Calculated properties

formula; space group; case; lab value; theory; remark; result
Mn2Co4HgGe (manganese cobalt mercury germanide); R-3m; -; -; DFT-LDA; -; net magnetic moment 1.0 μB/atom
Ge3Hf3N8; P-6; -1% (0001) biaxial strain; -; HSE06 hybrid DFT; -; calculated band gap 2.8 eV
YLuO3 (yttrium lutetium oxide); P3m1; using the LaLuO3 cell parameters; -; DFT (PBE); -; "lowest optical phonon at the zone centre (negative if imaginary) 92.46 cm⁻¹; mean electronic relative permittivity 4.361; long-wavelength refractive index (mean over directions) 2.088; birefringence (extraordinary less ordinary index) -0.029"
hcp Li; P63/mmc; -; -; SevenNet-l3i5 (machine-learned potential); without LO-TO splitting; highest zone-center phonon frequency 269 cm-1
Sr2HfPbO6 (strontium hafnium lead oxide); Fm-3m; -; -; HSE06@PBE; -; calculated band gap 4.4 eV
CrVO4; Cmmm; -3% uniaxial strain along [001], other dimensions held; -; DFT (PBE); -; net magnetic moment 0.5 μB/atom
Pb2HfZrO6 (lead hafnium zirconium oxide); P4/mmm; -; -; r2SCAN meta-GGA; -; "density 9.090 g/cm³; mean distance to the nearest neighbour 2.240 Å; lattice constant a 4.145 Å; lattice constant c 8.293 Å; mean distance from the Zr site to its 6 nearest neighbours 2.077 Å"
AgCd; Pm-3m; -; volume = 18.46 Å³/atom (diffraction); DFT (PBEsol); -; volume 18 Å³/atom
SrRuO3; Cmcm; at 5 GPa; SrRuO3 (Pnma) at ambient pressure: band gap = 0 eV (a metal, no gap); DFT-LDA; -; calculated band gap 0.0 eV
Zn5SSe2Te2; R3m; -1.2% uniaxial strain along [11-20]; -; Stillinger-Weber (force field); -; volume 24 Å³/atom
Ge3Si; P-6m2; +3% strain applied along the [0001] axis; -; Tersoff (force field); -; "energy relative to the unstrained cell 9.254 meV/atom; uniaxial stress, positive in tension 4.504 GPa"
HgPbF6 (mercury lead fluoride); P4/mmm; -; -; SevenNet-l3i5 (machine-learned potential); doubtful: it includes the strain energy of another functional's geometry; formation energy -1.7 eV/atom
Sc2ZrAs2S2; Pmmm; -; -; SevenNet-l3i5 (machine-learned potential); without LO-TO splitting; highest zone-center phonon frequency 264 cm-1
Sr2AlTaO6 (strontium aluminum tantalum oxide); P4/mmm; biaxially strained by +1.5% in the (110) plane, cell otherwise fixed; -; r2SCAN meta-GGA; doubtful; hole mass (harmonic mean over directions) 1.292 m_e
Ni6SnO8; Cc; -; -; r2SCAN meta-GGA; -; net magnetic moment 0.0 μB/atom
Nb3AsP2; Cm; Cm order with 42% unlike pairs; -; DFT (PBEsol); doubtful: it includes the strain energy of another functional's geometry; energy relative to the Cm order with 25% unlike pairs 4.148 meV/atom